DFT results

When zircon-type HfSiO$_4$ is calculated with MACE-MPA-0+D3(BJ) (machine-learned potential), the cell volume per atom is 11 Å3/atom. Experiment gives HfSiO4 (I41/amd) a volume of 10.73 Å³/atom (diffraction).

We ran TM on HfTi$_2$Ga (P4/mmm, tetragonal) and found that its density of states N(E) averaged over approximately E$_F$ ± 0.2 eV is 0.927 states/eV per atom.

We ran DFT-PBEsol on InGa$_4$SbP$_4$ (Cm, monoclinic) and found that its cell volume per atom is 23 Å3/atom.

We ran DFT-r2SCAN on IrAu$_3$ (Pm$\bar{3}$m, cubic) (on the lattice of IrPd3) and found that its mean nearest-neighbour distance is 2.746 Å and its mean Au-site bond distance (CN = 12) is 2.746 Å.

We ran DFT-PBEsol on Hf$_3$WO$_8$ (Immm, orthorhombic) (remark: without LO-TO splitting) and found that its maximum zone-center phonon frequency (no LO-TO splitting) is 759 cm^-1.

When VPtS$_3$Se (P3m1, trigonal) is calculated with rVV10+SOC, the magnetic moment per atom is 0.2 μ_B/atom.

When CsCdP (P4/nmm, tetragonal) is calculated with PET-MAD-S 1.6 (machine-learned potential), the B$_0$ is 24 GPa.

When Al$_2$SnS (I$\bar{4}$2d, tetragonal) is calculated with DFT-PBEsol, the θ$_D$ from the mean sound velocity is 306.8 K.

We ran r²SCAN+D3(BJ) on tetragonal Cu₂HgSnTe₄ (I4̄2m) (+2.25% shear deformation between [110] and [001]) and found that its calculated bandgap is 0.0 eV.

When Mg2PdO4 (Cmmm) is calculated with r²SCAN+D3(BJ), the formation energy from the elements is -2.0 eV atom⁻¹.

When KAgN$_2$S$_6$ (R3m, rhombohedral) is calculated with rev-vdW-DF2 (remark: doubtful: it relaxed to a cell whose proportions differ from the given one's by over 8%), the calculated bandgap is 0.0 eV.

When TiGe (Cmcm) is calculated with DFT-HSE06, the density of states N(E) averaged over approximately E$_F$ ± 0.4 eV is 0.320 states/eV per atom and the Γ-point frequency of the computational cell's topmost phonon branch is 321.7 cm^-1.

When Ti$_3$Si (Pm$\bar{3}$n, cubic) (on the lattice of V3Si) is calculated with HISS, the calculated bandgap is 0.0 eV.

We ran DFT-HSE06 on AuSnSb (F$\bar{4}$3m, cubic) (remark: doubtful) and found that its density of states N(E) averaged over approximately E$_F$ ± 0.2 eV is 0.257 states/eV per atom.

We ran DFT-r2SCAN on Si (C2/m) (+2% uniaxial strain along [100], other dimensions held) and found that its calculated bandgap is 0.5 eV. Measurements on unstrained Si (adamantine, Fd-3m) find a band gap of 1.12 eV (300 K).

We ran DFT-HSE06 on NaRa$_2$O$_6$Br (Fm$\bar{3}$m, cubic) (-1.5% biaxial strain in the (001) plane) and found that its calculated bandgap is 2.9 eV.

When SrPdF$_6$ (Fm$\bar{3}$m, cubic) is calculated with DFT (LDA), the B$_0$ is 61 GPa.

We ran DFT-r2SCAN on CsAg$_2$Cl$_2$I (P2$_1$/m, monoclinic) and found that its static ε$_r$ is 7.

When NbPd$_2$Al (P4/mmm, tetragonal) (at 8 GPa) is calculated with HISS, the cell volume per atom is 14 Å3/atom.

When Zr$_2$InN (R$\bar{3}$m, rhombohedral) is calculated with OFR2, the density of states N(E) averaged over approximately E$_F$ ± 0.2 eV is 0.437 states/eV per atom and the avg. Fermi velocity v$_F$ is 3.768 10⁵ m/s.

We ran DFT (LDA) on NaLiH$_4$O$_2$BrI (Pm, monoclinic) (at 2 GPa) and found that its lowest optical phonon frequency at Γ (imaginary shown as negative) is 67.44 cm^-1, its average high-frequency dielectric constant is 3.248 and its n$_{avg}$ (long-wavelength limit, mean over directions) is 1.802.

When BaSrMo$_2$O$_8$ (Pm, monoclinic) (+1.6% biaxial strain in the (100) plane) is calculated with N12, the cell volume per atom is 17 Å3/atom.

When Al$_2$CO (I$\bar{4}$2d, tetragonal) is calculated with MACE-MPA-0 (machine-learned potential), the lowest optical phonon frequency at Γ (imaginary shown as negative) is 246.0 cm^-1.

We ran DFT-HSE06 on Cs$_2$AcLaSe$_4$ (P2/m, monoclinic) and found that its Se–neighbour distance averaged over the 3 closest atoms is 3.090 Å.